DFT results

| formula | space group | case | functional | remark | result | expt. |
|---|---|---|---|---|---|---|
| polar Pca2₁ phase of HfO2 with 12.5 cat.% Ce | - | (001) film at +2% biaxial strain, one quasi-random Hf28Ce4O64 cell | DFT (r2SCAN) | not checked against measurements | unit-cell edge length a 5.395 Å; cell parameter b 5.187 Å; c 5.064 Å | - |
| anatase TiO2:Hf (1 Hf_Ti per 8 f.u.) | - | (101) film at -2% biaxial strain, space group Cm, the ideal anatase cell's axes | DFT (PBEsol) | not checked against measurements | unit-cell edge length a 3.837 Å; unit-cell edge length b 3.719 Å; lattice constant c 9.634 Å; cell volume divided by the number of formula units 34.34 Å3; maximum angular distortion of the unit cell from 90° 2.5 ° | - |
| LaNiZn | P-62m | - | DFT (r2SCAN) | - | lattice parameter along the a axis 7.245 Å; lattice constant c 3.908 Å | a = 7.285, c = 3.938 Å (single crystal, single-crystal diffraction) |
| SrSnO3 (perovskite) | - | (001) film at -3% biaxial strain, space group I4/mcm, pseudocubic axes a ≤ b | r2SCAN+rVV10 | not checked against measurements | unit-cell edge length a 3.916 Å; unit-cell edge length b 3.916 Å; lattice constant c 4.170 Å; cell volume divided by the number of formula units 63.96 Å3; average inter-octahedral bond angle at the shared anions 162.0 ° | - |
| cubic zinc-blende AlN with 12.5% of the cations substituted by Zn and 12.5% by Si | - | stress-free, one quasi-random Al36Zn6Si6N48 cell | r2SCAN+rVV10 | not checked against measurements | unit-cell edge length a 4.362 Å | - |
| zincblende Ga0.75Sc0.25N with 8.33% Lu cation substitution | - | stress-free, one quasi-random Ga32Sc12Lu4N48 cell | r2SCAN+rVV10 | not checked against measurements | unit-cell edge length a 4.633 Å | - |
| polar orthorhombic (Pca21) HfO2 with La on 3.12% of the cation sites and Ta on 3.12% of the cation sites | - | stress-free, one quasi-random Hf30LaTaO64 cell | DFT (r2SCAN) | not checked against measurements | unit-cell edge length a 5.263 Å; cell parameter b 5.049 Å; c 5.078 Å | - |
| wurtzite Al0.67Sc0.33N with 8.33% Mg on the cation sublattice and 8.33% O on the anion sublattice | - | stress-free, one quasi-random Al28Sc16Mg4N44O4 cell | hybrid DFT (HSE06) | not checked against measurements | unit-cell edge length a 3.293 Å; c 4.946 Å | - |
| wurtzite GaN with 12.5% Zn and 12.5% Ti on the cation sublattice | - | stress-free, one quasi-random Ga36Zn6Ti6N48 cell | DFT (PBEsol) | not checked against measurements | unit-cell edge length a 3.207 Å; c 5.181 Å | - |
| RuAl6 | Cmcm | axes b < a < c | DFT (r2SCAN) | - | lattice parameter along the a axis 7.466 Å; cell parameter along the b axis 6.517 Å; lattice constant c 8.935 Å | a = 7.485, b = 6.557, c = 8.971 Å (295 K, powder X-ray diffraction, on the paper's own axes) |
| wurtzite ZnO with Li on 4.17% of the cation sites and Al on 4.17% of the cation sites | - | stress-free, one quasi-random Zn44Li2Al2O48 cell | hybrid DFT (HSE06) | not checked against measurements | unit-cell edge length a 3.237 Å; c 5.198 Å | - |
| MgZr2 | R-3m | - | DFT (PBEsol) | - | a (hexagonal axes) 3.185 Å; c_hex 23.196 Å | - |